Simulation summary

Compound  Symmetry  Case  measured  Functional  Remark  Calculated band gap [eV]
TiV5  Cmmm, #65  (1 0 0)-oriented surface, 8.6 Å film  -  HSE03  -  0.00
Mg2Pd4Sn3  C2/m  (110) surface, 7.8 Å film  -  HSE06  -  0.00
Y5Te  P4/mmm  (110) surface, 13.4 Å film  -  rev-vdW-DF2  -  0.00
Mn3Ga2Al2  C2/m, #12  (1 0 0)-oriented surface, 4.0 Å film  -  HSE06  -  0.00
ScIrGa  P-62m  (10-10) surface, 12.1 Å film  -  PBEsol  -  0.00
BaSrNCl  R3m, #160  (11-20)-oriented surface, 15.7 Å film  -  optB86b-vdW  -  0.84
In3AsSSe2  Pmn2_1, #31  (1 0 0)-oriented surface, 4.1 Å film  -  HISS  -  3.15
BaAuZn2Si  I4mm, #107  (1 0 0)-oriented surface, 6.6 Å film  -  TASK  -  0.00
CoBr2  P-3m1  -  CoBr2 (P-3m1): band gap 3.0 eV (film, 1 layer, scanning tunnelling spectroscopy)  HSE06  -  3.43
Co2ZrGe2  I4/mmm, #139  (1 0 0)-oriented surface, 3.8 Å film  -  HISS+SOC  -  0.00
W2S3Te  Cm, #8  isolated sheet, 2 layers  -  r2SCAN-L  -  0.61
PbSnTe2  R-3m, #166  (11-20)-oriented surface, 9.0 Å film  -  SCAN  -  0.77
CsCl-type SmRh  -  -  -  HSE06  -  0.00
IrNi5Zn4  P4/mmm  -  -  HSE06  -  0.00
ScBr2I  C2/m  -  -  HISS  -  4.15
TaMo  I4/mmm, #139  (1 1 0)-oriented surface, 11.2 Å film  -  r²SCAN  -  0.00
Rb2RuI6  Fm-3m  (111) surface, 6.4 Å film  -  PBEsol+DMFT  -  0.33
Na2LiAu3C6  R32, #155  -  -  HSE06  -  2.51
Mo2IrCo  P4/mmm  -  -  HSE06  -  0.00
Heusler HfNi2Al  Fm-3m  (110) surface, 10.6 Å film  bulk HfNi2Al (Fm-3m): band gap 0 eV (a metal, no gap)  HSE06  -  0.00
Pb4Cd3Te2SSe4  Cm, #8  -  -  HSE06  -  0.65
SrCaAg2  -  (110) film, about 11 Å thick, with Y for the outermost Ca  -  HSE06  -  0.00
ZrNb2N  P4/nmm, #129  (1 0 0)-oriented surface, 8.2 Å film  -  PBEsol  -  0.00
PbGeAs4Te8  Cm  -  -  r2SCAN+rVV10  doubtful: the gap is so narrow that the bands may be crossed or inverted  0.02
VRh2Ga  I4/mmm, #139  (1 0 0)-oriented surface, 3.9 Å film  -  HISS  -  0.00
Ba3Cu2O5  Immm, #71  (0 1 0)-oriented surface, 4.0 Å film  -  PBEsol+DMFT  -  2.02
RuCo2Ni3Al6  P2/m, #10  -  -  HSE06  -  0.00
Sc2Ir3Zn  P-3m1, #164  (11-20)-oriented surface, 13.3 Å film  -  r²SCAN  -  0.00
ZrMoN2  P31m, #157  (10-10)-oriented surface, 15.1 Å film  -  HISS  -  0.17
B2 CaCd  Pm-3m, #221  -  -  r²SCAN  -  0.00
Fe5Ir  P4/mmm, #123  (1 0 1)-oriented surface, 10.7 Å film  -  PBEsol  -  0.00
Mn3Al3Si2Ge  Fmm2, #42  -  -  HSE06  -  1.99